DFT results

Q: What does DFT-PBE give for ordered Sn<sub>0.5</sub>Si<sub>0.5</sub>O<sub>2</sub> (space group #65) ((100) in-plane biaxial strain of -1.6%)?
A: The lattice parameter along the a axis is 6.375 angstrom, the b-axis lattice constant is 6.403 angstrom, the unit cell dimension c is 2.933 angstrom, the mass per unit volume is 5.848 g/cm^3, the average nearest-neighbor distance is 1.847 angstrom and the shortest Sn–X distance (X in the first shell) is 2.031 angstrom.

Task: estimate the DFT-PBEsol result for wurtzite aluminum arsenide (space group #186).
Answer: average volume per atom 23 A^3/atom
In experiments on AlAs (F-43m), the volume is 22.67 Å³/atom (diffraction).

Task: estimate the SevenNet-0 (machine-learned potential) result for cubic CsPbCl3 (space group Pm-3m) (+0.8% biaxial strain in the (001) plane).
Answer: ΔE vs. the undeformed cell 0.811 meV atom⁻¹ and average in-plane stress (σ<sub>xx</sub> + σ<sub>yy</sub>)/2 (tensile > 0) 0.428 GPa

Q: What does RPBE give for the calcium copper iron oxide Ca<sub>2</sub>CuFeO<sub>4</sub> (space group #123) (remark: doubtful: it includes the strain energy of another functional's geometry)?
A: The formation energy is -1.8 eV atom⁻¹.

Q: What does HSE06@PBE give for ordered SnS<sub>1.25</sub>Se<sub>0.75</sub> (space group #8) (uniaxial strain ∥ [100]: -0.8%)?
A: The theoretical lowest direct bandgap is 1.201 eV.
Measurements on unstrained SnS1.25Se0.75 (alloy, P-3m1) find an optical gap of 1.71 eV (300 K, piezoreflectance).

Q: What does DFT-PBEsol give for NbMoN2 (space group P-6m2) (at 10 GPa)?
A: The relative change in volume ΔV/V<sub>0</sub> is -2.636 %.

Q: What does DFT (r2SCAN) give for Ag (space group Fm-3m)?
A: The average volume per atom is 17 A^3/atom.
Experimentally, Ag (Fm-3m) has a volume of 17.06 Å³/atom (diffraction).

Task: estimate the DFT-PBE result for iron vanadate (space group #65) (remark: doubtful: it includes the strain energy of another functional's geometry).
Answer: formation energy -1.8 eV atom⁻¹
Experimentally, FeVO4 (P-1) has a formation enthalpy of -277.72 kcal/mol (298 K).

Task: estimate the PET-OMAD-S (machine-learned potential) result for the lead zinc nitride PbZn<sub>2</sub>N<sub>2</sub> (space group #164).
Answer: compression modulus 115 GPa

Q: What does DFT-PBEsol give for the lithium silicide LiSi<sub>2</sub> (space group #140)?
A: The formation energy is 0.2 eV atom⁻¹.

Q: What does DFT-PBE give for ordered Cd<sub>0.2</sub>Zn<sub>0.8</sub>Se (space group #119) ((001) in-plane biaxial strain of -2.4%)?
A: The effective mass of electrons is 0.08 m0.

Task: estimate the DFT (r2SCAN) result for Sn<sub>2</sub>SiC (space group #8).
Answer: mass per unit volume 5.825 g/cm^3, average nearest-neighbor distance 2.198 angstrom, lattice parameter along the a axis 17.49 angstrom, b-axis lattice constant 3.220 angstrom, unit cell dimension c 5.670 angstrom and conventional unit cell angle β 97.72 °

Task: estimate the MACE-MPA-0 (machine-learned potential) result for the bismuth ruthenium iron oxide Bi<sub>2</sub>RuFeO<sub>6</sub> (space group #146).
Answer: G<sub>Hill</sub> 39.73 GPa, Young's modulus E in the Hill approximation 105.4 GPa, elastic stiffness constant C<sub>11</sub> 169.3 GPa, elastic stiffness constant C<sub>12</sub> 98.33 GPa, elastic stiffness constant C<sub>13</sub> 68.69 GPa and elastic stiffness constant C<sub>33</sub> 122.5 GPa

Task: estimate the DFT (LDA) result for the strontium aluminum zirconium oxide SrAl<sub>2</sub>ZrO<sub>6</sub> (space group #121).
Answer: average volume per atom 10 A^3/atom

Q: What does DFT (r2SCAN) give for the strontium niobium sulfide Sr<sub>3</sub>Nb<sub>2</sub>S<sub>7</sub> (space group #12) (at 2 GPa)?
A: The average volume per atom is 23 A^3/atom.

Q: What does GFN1-xTB (tight binding) give for In<sub>2</sub>Ga<sub>2</sub>As<sub>3</sub>Sb (space group #160) (uniaxial strain ∥ [0001]: +1.5%, transverse dimensions constant)?
A: The ΔE vs. the undeformed cell is 1.948 meV atom⁻¹ and the uniaxial stress (tension positive) is 1.528 GPa.